tetragonal Si₂Y, Si-site Ag (Ag_Si), 12.5% Ag doping | DFT-r2SCAN | density of states within about 0.4 eV of the Fermi level: 0.312 states/eV per atom
monoclinic Al₆CuNi₂Rh₃ (C2/m) | DFT-r2SCAN | density of states within about 0.4 eV of the Fermi level: 0.430 states/eV per atom
orthorhombic Hf₂Mg₃Ni₃Zr (Amm2) | DFT-r2SCAN | density of states within about 0.4 eV of the Fermi level: 0.774 states/eV per atom | energy of mixing from MgZrNi and MgHfNi in the P-62m structure: 0.070 meV/atom
Sc3Rh4Cu (R-3m) | DFT-PBEsol | density of states within about 0.4 eV of the Fermi level: 0.425 states/eV per atom
tetragonal Ge₄Ir₃La₂Rh (P-4m2), neutral Ge vacancy defect (Vac_Ge) (site 1 of 3), supercell of 30 atoms | DFT-HSE06 | density of states within about 0.4 eV of the Fermi level: 0.445 states/eV per atom
cubic AlNbNiRu (F-43m), Ru-site Au (Au_Ru), 1/8 substitution | DFT-r2SCAN | density of states within about 0.4 eV of the Fermi level: 0.839 states/eV per atom
tetragonal MnNi₂Pt (I-4m2) | DFT-r2SCAN | density of states within about 0.4 eV of the Fermi level: 0.909 states/eV per atom | spin polarisation near the Fermi level: -51.82 % | largest spin moment on one atom: 3.850 μB
Hf2Pt2Se5Te3 (Pm) | rVV10 | density of states within about 0.4 eV of the Fermi level: 0.268 states/eV per atom
Y3Pd12Ag (P4/mmm), neutral Y vacancy (site 2 of 2), 32-atom cell | DFT-PBEsol | density of states within about 0.4 eV of the Fermi level: 0.811 states/eV per atom
cubic V₃W₅ (Im-3m), W-site Zr (Zr_W) (next to 8 W), 1/20 substitution | r2SCAN-L | density of states within about 0.4 eV of the Fermi level: 0.766 states/eV per atom
Y6C2N (C2/m), neutral C vacancy, 36-atom cell | DFT-r2SCAN (remark: doubtful: the average over energy may be far from the value at the Fermi level itself, and can even change the other way) | density of states within about 0.4 eV of the Fermi level: 0.762 states/eV per atom
rhombohedral Ca₃N₈Nb₃Ta (R-3m), neutral Ta-on-Nb antisite defect (Ta_Nb), supercell of 30 atoms | DFT-PBEsol | density of states within about 0.4 eV of the Fermi level: 0.240 states/eV per atom
rhombohedral FeLaO₃ | WC | density of states within about 0.4 eV of the Fermi level: 0.534 states/eV per atom | spin polarisation near the Fermi level: -50.33 % | largest spin moment on one atom: 3.283 μB [observed: FeLaO3 (Pnma): ordered moment 4 μB (for Fe, 290 K, neutron powder diffraction)]
Pt2Te3 (C2/m), Zn substituting for Pt (next to 6 Te), 1 in 12 | DFT-HSE06 | density of states within about 0.4 eV of the Fermi level: 0.306 states/eV per atom
tetragonal AlBaCuSi₂ (I-4m2), Si-site Sn (Sn_Si), 1/10 substitution | DFT-r2SCAN | density of states within about 0.4 eV of the Fermi level: 0.235 states/eV per atom
monoclinic LaP₄ScY₂ (P2/m), neutral Sc self-interstitial (Scᵢ), supercell of 32 atoms | BEEF-vdW | density of states within about 0.4 eV of the Fermi level: 0.266 states/eV per atom
trigonal Fe₈Mo₃Nb (P3m1), Fe-site Mn (Mn_Fe) (site 4 of 4), 1/24 substitution | DFT-PBEsol (remark: doubtful) | density of states within about 0.4 eV of the Fermi level: 1.242 states/eV per atom | spin polarisation near the Fermi level: 8.28 % | net spin moment of the cell: 10.56 μB | largest spin moment on one atom: 1.054 μB
tetragonal GeNi₂Pd₂Ti (P4mm) | optPBE-vdW (remark: doubtful: the average over energy may be far from the value at the Fermi level itself, and can even change the other way) | density of states within about 0.4 eV of the Fermi level: 0.590 states/eV per atom
La2Pt4GeSi3 (P-4m2), neutral Pt-on-Si antisite (5-fold site), 30-atom cell | optB88-vdW | density of states within about 0.4 eV of the Fermi level: 0.473 states/eV per atom
orthorhombic Bi₂CaSn₂ (Cmcm) | HSE12s | density of states within about 0.4 eV of the Fermi level: 0.344 states/eV per atom
tetragonal Al₃Rh₂Ru (P4/mmm), Al-site In (In_Al) (8-fold site), 1/12 substitution | DFT-PBEsol | density of states within about 0.4 eV of the Fermi level: 0.323 states/eV per atom
trigonal Hf₉Nb₂O₃Ta (P-3m1) | DFT-PBEsol | density of states within about 0.4 eV of the Fermi level: 0.682 states/eV per atom
In9GaSnPb (Pmm2) | DFT (LDA) (remark: doubtful: the k-mesh, or the interpolation on it, may be too coarse) | density of states within about 0.4 eV of the Fermi level: 0.397 states/eV per atom
triclinic Co₂FeNi₆ (P-1) | DFT-r2SCAN | density of states within about 0.4 eV of the Fermi level: 0.859 states/eV per atom | spin polarisation near the Fermi level: -68.16 % | largest spin moment on one atom: 3.034 μB
Ca2Ru2O7 (I41/amd) | r2SCAN-L | density of states within about 0.4 eV of the Fermi level: 0.687 states/eV per atom
orthorhombic Al₂Co₃Hf₃InIr₃ (Imm2) | DFT-HSE06 | density of states within about 0.4 eV of the Fermi level: 0.224 states/eV per atom | spin polarisation near the Fermi level: 87.84 % | largest spin moment on one atom: 1.615 μB | energy of mixing from HfIrCoAl and HfIrCoIn in the F-43m structure: 3.675 meV/atom
hexagonal Ga₂NiSc₆ (P-62m), neutral Ni-on-Sc antisite defect (Ni_Sc) (13-fold site), supercell of 27 atoms | DFT-r2SCAN (remark: doubtful) | density of states within about 0.4 eV of the Fermi level: 0.777 states/eV per atom | spin polarisation near the Fermi level: 31.00 % | net spin moment of the cell: 6.917 μB | largest spin moment on one atom: 0.390 μB
triclinic AlGaNi₈V₂ (P-1) | DFT (LDA) | density of states within about 0.4 eV of the Fermi level: 0.849 states/eV per atom
Au (Im-3m), Na substituting for Au, 1 in 32 | DFT (LDA) | density of states within about 0.4 eV of the Fermi level: 0.259 states/eV per atom
tetragonal ordered In₀.₂₅Ga₀.₇₅ (P4mm), In-site Mg (Mg_In), 1/8 substitution | DFT-HSE06 (remark: doubtful) | density of states within about 0.4 eV of the Fermi level: 0.355 states/eV per atom
tetragonal CTi₂ (I4₁/amd), Ti-site Gd (Gd_Ti), 1/16 substitution | DFT-HSE06 | density of states within about 0.4 eV of the Fermi level: 0.368 states/eV per atom | spin polarisation near the Fermi level: -3.49 % | net spin moment of the cell: 7.991 μB | largest spin moment on one atom: 7.050 μB
tetragonal Al₄Cu₂Fe (I4/mmm), Cu-site Co (Co_Cu), 25% Co doping | DFT-HSE06 | density of states within about 0.4 eV of the Fermi level: 0.235 states/eV per atom | spin polarisation near the Fermi level: -24.84 % | net spin moment of the cell: 4.754 μB | largest spin moment on one atom: 2.073 μB